Computed values

Task: estimate the r2SCAN result for NaV$_{2}$O$_{4}$ [C2/c].
Answer: energy of formation -2.5 eV/atom

Q: What does vdW-DF3-opt2 give for Ga4SnSe7 [Pc]?
A: The energy of formation is -0.5 eV/atom.

Q: What does HSE06 give for orthorhombic holmium orthoferrite?
A: The energy of formation is -2.8 eV/atom.
Experimentally, it has a formation enthalpy of -1389 kJ/mol, or -2.879 eV/atom (compiled experimental thermochemistry).

Q: What does PBE give for molybdenum diiodide [Cmce] (remark: it relaxed far from the starting structure)?
A: The energy of formation is -0.4 eV/atom.
When it is measured, the formation enthalpy is -105 kJ/mol.

Q: What does vdW-DF-cx give for tetragonal Ru$_{2}$Ge$_{3}$?
A: The energy of formation is -0.4 eV/atom.

Task: estimate the AM05 result for Cs$_{2}$CdGe$_{3}$Se$_{8}$ [P2$_{1}$2$_{1}$2$_{1}$].
Answer: energy of formation -0.6 eV/atom

Task: estimate the r²SCAN+U result for Magnéli phase tetravanadium heptoxide.
Answer: energy of formation -2.5 eV/atom
In the lab, it shows a formation enthalpy of -2663.6 kJ/mol (298 K).

Q: What does BLYP give for InVO4 [Cmcm]?
A: The energy of formation is -2.2 eV/atom.

Q: What does r²SCAN+D3 give for Be$_{3}$Mn$_{4}$Si$_{3}$O$_{12}$S [P$\bar{4}$3n] (remark: D3 may have made this false)?
A: The energy of formation is -2.6 eV/atom.

Q: What does LDA give for pyrochlore La2Hf2O7 [Fd-3m]?
A: The energy of formation is -3.9 eV/atom.

Q: What does LDA give for Zr$_{2}$Co [I4/mcm]?
A: The energy of formation is -0.3 eV/atom.
In experiments on Zr2Co (I4/mcm), the formation enthalpy is -79.3 kJ/mol (by direct synthesis calorimetry).

Q: What does HSEsol give for BaAg2SnS4 [I222]?
A: The energy of formation is -0.9 eV/atom.